{"formula": "ZnHgSe2", "sg": "P3m1", "xc": "SOGGA11", "θD^el [K]": 182.7}
{"formula": "V4GaGe", "sg": "P4/mmm", "xc": "mBEEF", "formation energy [eV per atom]": -0.33}
{"formula": "AlRuMn", "sg": "P4/nmm", "case": "on the lattice of MnFeAl", "xc": "HSE06", "computed energy gap [eV]": 0.00}
{"formula": "PtYAs", "sg": "P-6m2", "xc": "vdW-DF2", "compression modulus [GPa]": 90}
{"formula": "CaCu5-type Pt5Sr", "xc": "LDA", "average volume per atom [Å3/atom]": 18.0, "experimental value": "volume 18.35 Å³/atom (diffraction)"}
{"formula": "Be2Cd2STe3", "sg": "P-4m2", "xc": "MACE-MPA-0 (machine-learned potential)", "min. optical phonon freq. at Γ (imag. as negative) [cm-1]": 22.37}
{"formula": "V2MoPd", "sg": "P4/mmm", "xc": "HSE06", "computed energy gap [eV]": 0.00}
{"formula": "GaRbCl3", "sg": "C2/m", "xc": "r2SCAN", "effective mass of electrons [mₑ]": 0.93}
{"formula": "AuNi4", "sg": "R-3m", "xc": "MS1", "net spin moment [μB per atom]": 0.63}
{"formula": "chalcopyrite-type CuPN2", "case": "-1.6% biaxial strain in the (110) plane", "xc": "HSE06", "computed minimum direct energy gap [eV]": 3.633}
{"formula": "AgCuSr2", "sg": "P4/mmm", "xc": "PBEsol+SOC", "near-Fermi-level density of states (DOS, window half-width ≈ 0.2 eV) [states/eV per atom]": 0.798, "average band velocity magnitude at EF [10⁵ m/s]": 4.622}
{"formula": "PbSi3C3Sn", "sg": "Pm", "xc": "PBEsol", "compression modulus [GPa]": 76}